According to r2SCAN, LaRhPdSn2 in P4/nmm, No. 129 (remark: metallic, and in good metals electrons carry most of the heat) has a B/G of 2.94, a longitudinal wave speed cL of 4.26 km/s, a transverse acoustic velocity of 2.06 km/s, a Debye-averaged speed of sound of 2.32 km/s, a characteristic Debye temperature Θ of 245 K and a minimum lattice thermal conductivity of 0.59 W/(m K).

At the r2SCAN level, VPt6Ag in P4/mmm, No. 123 shows a calculated energy band gap of 0.00 eV.

According to r2SCAN, LaB2O4Cl in P-1 has a B/G of 2.14, a longitudinal wave speed cL of 5.66 km/s, a transverse acoustic velocity of 3.04 km/s, a Debye-averaged speed of sound of 3.39 km/s, a characteristic Debye temperature Θ of 423 K and a minimum lattice thermal conductivity of 1.1 W/(m K).

According to r2SCAN, B2 PdCu in Pm-3m, No. 221 has an interband contribution to ε2 at 3 eV of 9.7 and an interband contribution to ε2 at 5 eV of 5.6.

According to r²SCAN+rVV10 shifted to the HSE06 gap, C10H10Cd2N4O10 in P21/c, No. 14 has a direct-transition absorption onset at α = 1 × 10⁴ cm⁻¹ of 4.47 eV, a calculated absorption edge offset above Eg of 0.05 eV, a direct-transition absorption onset at α = 10 × 10⁴ cm⁻¹ of 5.06 eV, a direct absorption coefficient at 589 nm of 0.00 per μm and an ideal PCE at 0.5 μm absorber thickness (direct transitions only) of 0.0 %.

According to r²SCAN+U, Na2Ni3Cl8 in R-3m, No. 166 has a Na-site Vzz of -0.72 ×10²¹ V/m², a Na-site field-gradient asymmetry parameter of 0.00, an abs(CQ) for Na of 1.81 MHz, a highest NQR transition frequency for Na of 0.904 MHz, a Ni-site Vzz of 1.46 ×10²¹ V/m² and a Ni-site field-gradient asymmetry parameter of 0.07.

At the HSE06 level, KNaTeO3·3H2O in P31c, No. 159 shows a calculated energy band gap of 5.46 eV.

At the r2SCAN level, Y2CrAgC in P4/mmm shows a 2p-projected electron count per C site in the occupied bands of 3.4 and a C 2p-band center vs. EF (occupied states) of -2.85 eV.

At the r2SCAN level, BaNiGa in P213, No. 198 shows an interband contribution to ε2 at 0.5 eV of 32, an interband contribution to ε2 at 0.75 eV of 17, an interband contribution to ε2 at 1 eV of 12, an interband contribution to ε2 at 1.25 eV of 18, an interband contribution to ε2 at 1.5 eV of 22 and an interband contribution to ε2 at 2 eV of 19.

According to r2SCAN, LaCuGa in C2/m has a DOS at EF of 0.63 per eV per atom.

At the r2SCAN level, SrAu2In2 in Pnma shows an atomic volume of 24.8 A^3/atom. Measurements on it find a volume of 24.10 Å³/atom (273 K, diffraction).

According to r²SCAN+rVV10, Li2PuI6 in P-31m, No. 162 has an atomic volume of 35.7 A^3/atom.

At the r²SCAN+U shifted to the HSE06 gap level, MgMn2Si4O12 in C2, No. 5 shows a refractive index at 589 nm nearly normal to the ab plane of 1.68, an index of refraction along b at a wavelength of 589 nm of 1.84 and a n(589 nm) at 9° from the a axis of 1.84.

At the r2SCAN level, Na4Mn3ZrSe8 in R-3m, No. 166 shows a magnetic moment of 0.81 μB/atom.

According to r2SCAN, Sc3Hf3FeBi2 in P-62m, No. 189 has a relative change in magnetic moment per unit volumetric strain, (dM/M)/(dV/V) of 0.80 and a K of 80.0 GPa.

At the r²SCAN+rVV10 shifted to the HSE06 gap level, K3Cu3Ta2Se8 in C2/c, No. 15 shows a zero-frequency electronic refractive index of 2.37, an ion-clamped dielectric constant of 5.61, a refractive index n (λ = 589 nm) of 2.57, a birefringence Δn at long wavelengths of 0.160, a birefringence value (Δn) at λ = 589 nm of 0.201 and a V-number of 7.7.

At the r²SCAN+rVV10 level, C3H5N2NaO4S in P21/c shows a formation energy relative to the convex hull of 185 meV/atom, a cohesive energy of the solid of 4.47 eV atom⁻¹ and a density ρ of 1.96 g/cm^3.

According to r2SCAN, Nb6RhAl in Pm-3, No. 200 has a heat of formation of -0.29 eV atom⁻¹.

At the r2SCAN level, CaB6 in Pm-3m shows an average QTAIM charge of Ca of 1.58 e and an average QTAIM charge of B of -0.26 e.

At the r2SCAN level, Ba2AlTaO6 (barium aluminum tantalate) in R-3m, No. 166 shows an avg. Bader vol. (Ba) of 21.7 Å^3, an avg. Bader vol. (Al) of 3.3 Å^3, an avg. Bader vol. (Ta) of 8.9 Å^3 and an avg. Bader vol. (O) of 13.2 Å^3.

According to r2SCAN, Hf6IrSb2 in P-62m, No. 189 has an unscreened plasma frequency of 3.54 eV, an rms Fermi velocity ⟨v_F²⟩^(1/2) of 4.52 ×10⁵ m/s, a ρ·λ of 18.0 ×10⁻¹⁶ Ω m², a lowest plasma frequency ωp of 1.87 eV, a ħω_p (max) of 5.53 eV and a ρλ product along the best axis of 7.55 ×10⁻¹⁶ Ω m².

According to r2SCAN, Sc4As3Te in P63/mmc has a minimum Sc–As interatomic distance of 2.67 Å and a minimum Sc–Te interatomic distance of 2.98 Å.

According to r2SCAN, Y2Zr2O5Se2 in I4/mmm, No. 139 has an average QTAIM charge of Y of 2.10 e, an average QTAIM charge of Zr of 2.63 e, an average QTAIM charge of O of -1.38 e and an average QTAIM charge of Se of -1.29 e.

At the r2SCAN level, TiFeNiAl in F-43m, No. 216 shows a heat of formation of -0.48 eV atom⁻¹.

At the r2SCAN level, Y2RhSi3 in Fmmm, No. 69 shows an unscreened plasma frequency of 2.20 eV, an rms Fermi velocity ⟨v_F²⟩^(1/2) of 4.05 ×10⁵ m/s, a ρ·λ of 43.5 ×10⁻¹⁶ Ω m², a lowest plasma frequency ωp of 2.01 eV, a ħω_p (max) of 2.53 eV and a ρλ product along the best axis of 33.0 ×10⁻¹⁶ Ω m².

At the r2SCAN level, Mg2PuOsO8 in Cmmm, No. 65 shows a minimum Os–O interatomic distance of 1.82 Å, a minimum Pu–O interatomic distance of 1.94 Å and a minimum Mg–O interatomic distance of 2.04 Å.

At the r2SCAN level, Fe4Ni2GeSi in P-4m2 (remark: metallic, and in good metals electrons carry most of the heat) shows a B/G of 2.34, a longitudinal wave speed cL of 6.24 km/s, a transverse acoustic velocity of 3.26 km/s, a Debye-averaged speed of sound of 3.64 km/s, a characteristic Debye temperature Θ of 481 K and a minimum lattice thermal conductivity of 1.4 W/(m K).

At the r2SCAN level, SrY(BO3)2 in R-3, No. 148 shows a Sr-site Vzz of -2.78 ×10²¹ V/m², a Sr-site field-gradient asymmetry parameter of 0.00, an abs(CQ) for Sr of 20.5 MHz, a highest NQR transition frequency for Sr of 3.42 MHz, an Y-site Vzz of -3.54 ×10²¹ V/m² and an Y-site field-gradient asymmetry parameter of 0.00.

At the r2SCAN level, ScAg2Sb in P4/mmm, No. 123 shows a density of states at the Fermi level with spin-orbit coupling of 0.28 per eV per atom.

At the r2SCAN level, MgPdPtIn in F-43m shows a DOS at EF of 0.36 per eV per atom.

At the HSE06 level, CaLaFeSbO6 in P1 shows a calculated min. direct gap of 2.71 eV and a calculated Eg^SOC of 2.71 eV.

According to r2SCAN, Ba7In(BO3)6 in R-3, No. 148 has a heat of formation of -2.87 eV atom⁻¹.